{"formula": "LiCuO₂", "sg": "I4₁/amd", "xc": "r2SCAN+U+rVV10", "volume [Å^3/atom]": 8.3}
{"formula": "SrTiPd₂Sb₂", "sg": "I-42d", "xc": "r2SCAN meta-GGA", "density ρ [g cm⁻³]": 7.12, "formation energy with respect to competing phases [meV atom⁻¹]": 72, "cohesion energy [eV atom⁻¹]": 4.06}
{"formula": "calcium telluride (CaTe)", "sg": "Pm-3m", "xc": "HSE06 hybrid DFT", "calculated band-gap energy [eV]": 0.37, "measured": "CaTe (Fm-3m): optical gap 4.1 eV"}
{"formula": "ZrMoN₂", "sg": "Pnma", "xc": "r2SCAN+DMFT at 600 K with no U on the anions", "optical spectral weight ratio SW_DMFT/SW_band (0.5 eV cutoff) [%]": 98, "T_vis of a 10 nm film from DMFT [%]": 26, "DMFT-calculated solar-weighted absorptance of the optically smooth metal [%]": 53, "DMFT absorption coefficient at 633 nm [per μm]": 37.9, "DMFT-calculated reflectivity R at λ = 633 nm [%]": 43, "PM-phase bandgap E_g in the DMFT calculation of optical spectra [eV]": 0.0}
{"formula": "RuOs3Si4", "sg": "Im-3m", "case": "(211) surface", "xc": "r2SCAN meta-GGA", "E_vac − E_F [eV]": 4.97}
{"formula": "Sr3La2Ge2S4", "sg": "R-3m", "xc": "r2SCAN+rVV10", "calculated band-gap energy [eV]": 0.00}
{"formula": "Mg6Hf2N6ClF", "sg": "Fm-3m", "xc": "r2SCAN meta-GGA", "remark": "without LO-TO splitting", "maximum zone-center phonon frequency (no LO-TO splitting) [1/cm]": 736}
{"formula": "ordered Mg₀.₅Zn₀.₅O", "sg": "P6₃/mmc", "xc": "r2SCAN meta-GGA", "volume [Å^3/atom]": 12.1}